Comparing methods with experiment: lattice constant a

### SrB6 (Pm-3m)
| source | value | notes |
|---|---|---|
| expt. | 4.198 Å | cubic |
| expt. | 4.195 Å | - |
| LAK | 4.205 Å | calculated |
| SCAN | 4.175 Å | calculated |
| GGA-PBE | 4.197 Å | calculated |
| r²SCAN | 4.191 Å | calculated |
| GGA-PBEsol | 4.175 Å | calculated |
| LDA | 4.135 Å | calculated |
| vdW-DF3-opt2 | 4.176 Å | calculated |
| PBE0 | 4.182 Å | calculated |

### spinel FeCr2S4 (Fd-3m)
| source | value | notes |
|---|---|---|
| expt. | 9.998 Å | 295 K, high-resolution synchrotron powder diffraction |
| GGA-PBEsol | 9.695 Å | calculated |
| r²SCAN | 9.957 Å | calculated |
| LDA | 9.509 Å | calculated |
| r2SCANh | 10.02 Å | calculated |
| PBE0 | 10.04 Å | calculated |
| optB86b-vdW | 9.826 Å | calculated |
| GGA-PBE | 9.896 Å | calculated |
| HSE | 10.04 Å | calculated |

### Li15Si4 (I-43d)
| source | value | notes |
|---|---|---|
| expt. | 10.731 Å | 295 K, synchrotron powder XRD at ambient pressure |
| expt. | 10.685 Å | - |
| expt. | 10.687 Å | 298 K, diffraction |
| GGA-PBEsol | 10.52 Å | calculated |

### half-Heusler HfPdSn (F-43m)
| source | value | notes |
|---|---|---|
| expt. | 6.299 Å | diffraction |
| r2SCAN+D4 | 6.311 Å | calculated |
| GGA-PBEsol | 6.277 Å | calculated |
| LDA | 6.229 Å | calculated |
| HSE | 6.305 Å | calculated |
| GGA-PBE | 6.359 Å | calculated |
| r2SCAN+rVV10 | 6.301 Å | calculated |
| BEEF-vdW | 6.388 Å | calculated |
| r²SCAN | 6.318 Å | calculated |

### rock-salt VO
| source | value | notes |
|---|---|---|
| expt. | 4.062 Å | cubic |
| expt. | 4.063 Å | rock salt, nominal composition, highly nonstoichiometric oxide |
| expt. | 4.046 Å | NaCl type |
| GGA-PBEsol | 4.186 Å | calculated |
| AM05 | 4.177 Å | calculated |
| LDA | 4.091 Å | calculated |
| PBE+U | 4.368 Å | calculated |
| r2SCAN0 | 4.298 Å | calculated |

### tetradymite-type Hf2PTe2 (R-3m)
| source | value | notes |
|---|---|---|
| expt. | 3.795 Å | powder X-ray diffraction |
| r2SCAN+D3(BJ) | 3.8 Å | calculated |

### Cs3Bi2I6Cl3 (P-3m1)
| source | value | notes |
|---|---|---|
| expt. | 8.244 Å | trigonal layered <111> halide perovskite, 300 K, synchrotron powder XRD refinement |
| r²SCAN | 8.342 Å | calculated |
| vdW-DF-cx | 8.207 Å | calculated |
| r2SCAN+D4 | 8.291 Å | calculated |
| r2SCANh | 8.335 Å | calculated |
| HSE | 8.381 Å | calculated |
| vdW-DF3-opt2 | 8.207 Å | calculated |
| LDA | 8.029 Å | calculated |
| GGA-PBEsol | 8.187 Å | calculated |

### EuAgSeF (P4/nmm)
| source | value | notes |
|---|---|---|
| expt. | 4.154 Å | 293 K, diffraction |
| expt. | 4.154 Å | powder, Rietveld refinement |
| GGA-PBEsol | 4.062 Å | calculated |

### Sr2MgH6 (P-3m1)
| source | value | notes |
|---|---|---|
| expt. | 5.561 Å | 293 K, powder diffraction |
| GGA-PBEsol | 5.412 Å | calculated |
| HSE | 5.467 Å | calculated |
| r²SCAN | 5.469 Å | calculated |

### MgPr4Co (F-43m)
| source | value | notes |
|---|---|---|
| expt. | 13.995 Å | X-ray diffraction |
| GGA-PBE | 14.09 Å | calculated |

### gersdorffite-P213 (NiAsS)
| source | value | notes |
|---|---|---|
| expt. | 5.68 Å | cubic |
| expt. | 5.693 Å | gersdorffite, 299 K, X-ray diffraction |
| expt. | 5.691 Å | cubic, same type as NiSbS |
| GGA-PBEsol | 5.611 Å | calculated |
| r²SCAN | 5.674 Å | calculated |

### SmMn2Si2 (I4/mmm)
| source | value | notes |
|---|---|---|
| expt. | 3.973 Å | tetragonal ThCr2Si2-type, 300 K, powder XRD |
| expt. | 3.99 Å | ThCr2Si2 type, polycrystal, X-ray diffraction |
| GGA-PBEsol | 3.878 Å | calculated |